Calculated properties

Li2TiS2 (P-3m1) was studied in r2SCAN meta-GGA, where its max. atomic moment equals 1.38 μ_B and its saturation magnetic polarisation Js equals 0.00 T.
Within r2SCAN meta-GGA, Ti2Sb (I4/mmm) is found to have a max. atomic moment of 0.66 μ_B, a saturation magnetic polarisation Js of 0.00 T, an absolute spin polarisation at the Fermi level of 0.0 % and a FM stabilisation energy against the most favourable competing order of -7 meV per magnetic atom.
2H-barium manganite (P6_3/mmc) was studied in r²SCAN+U, where its max. atomic moment equals 2.54 μ_B, its saturation magnetic polarisation Js equals 0.00 T and its FM stabilisation energy against the most favourable competing order equals -106.4 meV per magnetic atom. Measurements on BaMnO3 (P63/mmc) find an ordered moment of 1.31 μB (for Mn, 1.7 K, neutron powder diffraction).
Within r2SCAN meta-GGA, Mn3SnC (Pm-3m) is found to have a max. atomic moment of 3.04 μ_B, a saturation magnetic polarisation Js of 0.00 T, an absolute spin polarisation at the Fermi level of 0.0 % and a FM stabilisation energy against the most favourable competing order of -86 meV per magnetic atom. In the lab, Mn3SnC (Pm-3m) shows an ordered moment of 2.3 μB (cubic antiperovskite, for Mn, 6 K, neutron powder diffraction) and a saturation moment per atom of 0.234 μB (cubic antiperovskite, powder, 5 K, SQUID magnetization).